Computed values

| crystal | symmetry | functional | bulk modulus [GPa] | experiment |
|---|---|---|---|---|
| Nd2Zn6SnGe2 | Amm2 | r2SCAN | 80 | - |
| MnFeIrSi | P4/nmm | r2SCAN | 232 | - |
| Zn2Si5O12 | P2_1 | r2SCAN | 33 | - |
| Nb6NiSn | Pm-3 | r2SCAN | 163 | - |
| LaScGe | P4/nmm | r2SCAN | 63 | - |
| CaPtSn2O6 | Cmmm | r2SCAN | 178 | - |
| CaV2O4 | P2/c | r2SCAN+U | 133 | - |
| triclinic FeVO4 | - | r2SCAN+U | 97 | bulk modulus = 80 GPa (give or take 4, by x-ray diffraction under pressure, on a single crystal) |
| ScNb3O6 | P-62m | r2SCAN | 180 | - |
| Zn2AsI | I-42d | r2SCAN+rVV10 | 43 | - |
| ThAsS | P4/nmm | r2SCAN+rVV10 | 107 | - |
| SrTh4V6O24 | C2 | r2SCAN+U | 114 | - |
| Ti2O2Te | P4_2/nmc | r2SCAN+U | 117 | - |
| LiCuO2 | I4_1/amd | r2SCAN+U | 95 | - |
| Hf3TiB4N2 | P-6m2 | PBEsol | 269 | - |
| Y3RuO | Pnma | r2SCAN | 97 | - |
| Na3HTe | Pm-3m | r2SCAN | 26 | - |
| Sc6Si10O29 | P-1 | r2SCAN | 119 | - |
| HfNb4Mo | Pmma | r2SCAN | 168 | - |
| Cd6InSb4I3 | R3 | r2SCAN+rVV10 | 31 | - |
| Pd5Cu2In2 | P4_2/mnm | r2SCAN | 157 | - |
| VRuIr6 | Fm-3m | r2SCAN | 353 | - |
| Li2Sc2O | Fd-3m | r2SCAN+rVV10 | 57 | - |
| C15 Laves phase BaPd2 | - | r2SCAN | 82 | - |
| K2LiTaSe2S2 | Fmm2 | r2SCAN+rVV10 | 24 | - |
| CdCr2Te4 | Fd-3m | r2SCAN | 54 | - |
| ScMgRhSn | F-43m | PBEsol | 114 | - |
| Ga2Al3Ge10P5 | Pmm2 | r2SCAN | 79 | - |
| Nb6N7 | R-3 | PBEsol | 287 | - |
| DyTa7O19 | P-6c2 | r2SCAN | 203 | - |
| Sn3GeO4 | R3 | r2SCAN+rVV10 | 38 | - |
| GaSn2Ge2 | I-4 | r2SCAN+rVV10 | 55 | - |